compound	space group	case	functional	remark	result	expt.
V₆O₁₃ (hexavanadium tridecaoxide)	C2/m	-	vdW-DF-cx	-	spin moment of V 0.69 μB; spin moment of O 0.11 μB	-
magnesite (magnesium carbonate)	R-3c	-	PBEsol, Reuss's bound at 300 K, on the crystal relaxed again in that	-	bulk modulus 99 GPa	bulk modulus 112 GPa (magnesite, isothermal)
hexagonal close-packed thulium	-	-	PBE+D3	4f moments left out	magnetic moment 0.00 μB/atom	saturation moment per atom 7.14 μB
euclase (AlBeHO₅Si)	-	-	vdW-DF-cx	-	volume 8.8 Å³/atom	volume 8.67 Å³/atom (diffraction)
C15 TaV2	Fd-3m	-	optB86b-vdW	-	elastic constant C33 264 GPa; elastic constant C44 30.3 GPa; elastic constant C66 30.3 GPa	-
cobalt tin sulfide Co₃Sn₂S₂	R-3m	-	optB86b-vdW	-	lattice constant a 5.345 Å; lattice constant c 13.068 Å	a = 5.369, c = 13.175 Å (rhombohedral, 298 K)
Ag₂GeS₃	Cmc2₁	-	PBE0	-	lattice constant a 11.948 Å; lattice constant b 7.067 Å; lattice constant c 6.441 Å	a = 11.788, b = 7.075, c = 6.343 Å (300 K, synchrotron powder XRD, on the paper's own axes)
L12 LuPt₃	-	-	PET-OMat (a learned potential that was trained on PBE), at its own relaxed structure and not DFT's	-	formation energy -1.09 eV/atom	-
lanthanum gold antimonide LaAuSb₂	P4/nmm	-	RPBE	-	lattice constant a 4.518 Å; lattice constant c 10.724 Å	a = 4.436, c = 10.432 Å (diffraction)
alpha-boron suboxide	-	-	revTPSS	-	isotropic shear modulus 207 GPa; isotropic Young's modulus 479 GPa; isotropic Poisson's ratio 0.154; elastic constant C11 588 GPa; elastic constant C12 127 GPa; elastic constant C13 51.1 GPa	shear modulus 198 GPa (ceramic, 298 K, with <1% B2O3, extrapolated to zero porosity), Young's modulus 470 GPa (ceramic, 298 K, with <1% boron, extrapolated to zero porosity)
Ca2Ta2O7	C2	-	r2SCAN+rVV10	-	cohesive energy 7.09 eV per atom	-
CaAlSiN₃ (CASN)	Cc	-	GGA-PBE	-	volume 11.9 Å³/atom	-
alpha-magnesium hydride	-	-	optB86b-vdW	-	volume 10.2 Å³/atom	volume 10.27 Å³/atom (diffraction)
2H-tungsten diselenide	P6₃/mmc	-	GGA-PBEsol	-	lattice constant a 3.272 Å; lattice constant c 13.223 Å	a = 3.28, c = 12.98 Å (hexagonal)
lead bismuth selenide Pb₇Bi₄Se₁₃	C2/m	-	GGA-PBE	-	formation energy -0.48 eV/atom	-
ZrSi₂ (zirconium disilicide)	Cmcm	-	B3LYP	-	bulk modulus 121 GPa	-
B2 RhSc	-	-	vdW-DF-cx	-	formation energy -1.02 eV/atom	formation enthalpy -189 kJ/mol (powder, direct synthesis calorimetry)
K₂Mn(SO₄)₂·2H₂O	P-1	at the r2SCAN+U geometry	PBEsol with its own U and V	-	spin moment of Mn 4.28 μB	-
C16 NiZr₂	-	-	revTPSS	-	bulk modulus 130 GPa	bulk modulus 119 GPa (CuAl2 (C16) type, extrapolated to 0 K)
L12 HfRh₃	-	-	B3LYP	-	formation energy -0.93 eV/atom	-
Al₂Mg₃O₁₂Si₃	Ia-3d	-	r2SCAN+rVV10	-	elastic constant C33 308 GPa; elastic constant C44 95.6 GPa; elastic constant C66 95.6 GPa	C44 90 GPa (pyrope, garnet, single crystal, 298 K)
MnSn2	I4/mcm	-	HSE	-	magnetic moment 1.25 μB/atom	-
AsCs₃Nb₂Se₁₁	Cc	geometry from r2SCAN plus rVV10 nonlocal correlation	HSE	-	computed least direct gap 2.05 eV	-
cubic perovskite rubidium manganese fluoride	-	-	PBE+U	-	lattice constant a 4.326 Å	a = 4.25 Å (cubic, X-ray diffraction)
omega-tungsten diboride	-	-	vdW-DF-cx	-	lattice constant a 3.009 Å; lattice constant c 14.005 Å	a = 2.983, c = 13.879 Å (hexagonal)
LuNi₂B₂C (lutetium nickel borocarbide)	I4/mmm	-	vdW-DF3-opt2	-	elastic constant C33 315 GPa; elastic constant C44 57.3 GPa; elastic constant C66 147 GPa	C33 306.8 GPa (77 K, ultrasonic phase method), C44 59.7 GPa (77 K, ultrasonic phase method), C66 157.1 GPa (77 K, ultrasonic phase method)
pyrite-type PtSb2	Pa-3	-	GGA-PBEsol	-	computed band gap 0.00 eV	band gap 0.11 eV (10 K)
Er (erbium)	P6₃/mmc	-	r2SCAN0	-	lattice constant a 3.568 Å; lattice constant c 5.760 Å	a = 3.539, c = 5.6 Å (hcp, 293 K)
BFeO₄Pb	Pnma	-	LDA	-	bulk modulus 124 GPa	-
alpha-bismuth tantalate	-	-	r2SCAN0	-	electronic permittivity 4.76	-
HoPO₄ (holmium phosphate)	I4₁/amd	-	vdW-DF2	-	volume 12.6 Å³/atom	volume 11.86 Å³/atom (diffraction)
F₂S₃SnSr₂	Pnma	r2SCAN-optimized structure	TASK	-	computed least direct gap 3.12 eV	-